LuNi2B2C (I4/mmm): calculated and measured properties

### Electron-phonon coupling
| source | value | notes |
|---|---|---|
| measured | 1.14 | single crystal, by McMillan's formula, from Tc and the Debye temperature |
| GGA-PBEsol | 0.908 | calculated |
| r²SCAN | 1.15 | calculated |
| linear response in PBEsol | 0.82 | calculated |
| linear response in r²SCAN | 1.15 | calculated |

### Superconducting temperature
| source | value | notes |
|---|---|---|
| measured | 16 K | approximate |
| measured | 16.5 K | single crystal |
| measured | 16.6 K | - |
| r²SCAN, by McMillan's formula | 20 K | calculated |
| anisotropic Eliashberg theory in PBEsol | 13.9 K | calculated |
| anisotropic Eliashberg theory in r²SCAN | 21.8 K | calculated |
| r²SCAN, by Allen and Dynes formula | 22 K | calculated |
| isotropic Eliashberg theory in PBEsol | 9.9 K | calculated |
| r²SCAN | 19 K | calculated |
| isotropic Eliashberg theory in r²SCAN | 19.1 K | calculated |

### C66
| source | value | notes |
|---|---|---|
| measured | 157.1 GPa | 77 K, ultrasonic phase method |
| HSE | 135 GPa | calculated |
| optB88-vdW | 139 GPa | calculated |
| LDA | 164 GPa | calculated |
| GGA-PBEsol | 155 GPa | calculated |
| r²SCAN | 155 GPa | calculated |
| HSE06+D3 | 153 GPa | calculated |
| BEEF-vdW | 136 GPa | calculated |
| BLYP | 117 GPa | calculated |
| GGA-PBE | 140 GPa | calculated |
| HSEsol | 145 GPa | calculated |
| PBE+D3 | 154 GPa | calculated |
| r²SCAN+D3 | 162 GPa | calculated |
| B3LYP | 109 GPa | calculated |
| PBE0 | 130 GPa | calculated |